Calculated properties

At the r2SCAN+SOC level, Nb4Al3Mo2 in #164 shows a volume of 17 Å³/atom.

At the CHGNet 0.3.0 (machine-learned potential) level, 211 MAX phase Ta2AlC (under 15 GPa pressure) shows a volume of 13 Å³/atom.

According to r²SCAN, K3TaSeTe3 in #160 has a volume of 38 Å³/atom.

According to PET-OMat-S (machine-learned potential), Sr2CaNAs in P4/mmm has a volume of 25 Å³/atom.

According to rVV10, Si3H12AlN in #160 has a volume of 11 Å³/atom.

According to r²SCAN, RaN2 in C2/c has a volume of 20 Å³/atom.

According to GGA-PBEsol, Rb2K2AuBr2Cl in #10 (under biaxial strain of +2.4% in the (001) plane) has a volume of 37 Å³/atom.

According to HSE, alpha-B (uniaxial [11-20] strain of +0.8%) has a volume of 7 Å³/atom. In the lab, unstrained B (R-3m) shows a volume of 7.32 Å³/atom (diffraction).

At the HSE level, Pt in #166 (under biaxial strain of +1% in the (0001) plane) shows a volume of 15 Å³/atom. When unstrained Pt (Fm-3m) is measured, the volume is 15.08 Å³/atom (diffraction).

At the rev-vdW-DF2 level, Bi7PS12 in Pm shows a volume of 25 Å³/atom.

At the r²SCAN level, ZrNi2In3 in #191 shows a volume of 18 Å³/atom.

At the HSE level, Mg2RuH6 in #225 (uniaxial [111] strain of +1%) shows a volume of 8 Å³/atom.

At the LDA level, Cd2Hg2S2SeTe in #38 shows a volume of 27 Å³/atom.

At the MACE-MPA-0 (machine-learned potential) level, Al3SiCP2N in #6 shows a volume of 15 Å³/atom.

According to GFN1-xTB (tight binding), In5CN4 in #87 (under biaxial strain of +2.25% in the (110) plane) has a volume of 15 Å³/atom.

At the GGA-PBEsol level, NpCuAsO in P4/nmm shows a volume of 15 Å³/atom.

At the GGA-PBEsol level, ZnVO3 in #15 (spin-restricted) shows a volume of 11 Å³/atom.

According to HISS, TiAu4 in #87 (uniaxial [100] strain of +0.5%) has a volume of 17 Å³/atom.

According to GGA-PBEsol, MgPb2ZnTe4 in #25 has a volume of 38 Å³/atom.

At the HSE level, MgCdZn4O6 in #8 shows a volume of 13 Å³/atom.

According to vdW-DF3-opt1, V5S2 in #139 has a volume of 14 Å³/atom.

According to r²SCAN, Ca2Ti2O5 in #123 has a volume of 12 Å³/atom.

At the SevenNet-l3i5 (machine-learned potential) level, In7P4As3 in #160 (ordering with R3m symmetry, 43% of pairs unlike) shows a volume of 28 Å³/atom.

At the GGA-PBEsol level, Ge9Si2C in #156 shows a volume of 21 Å³/atom.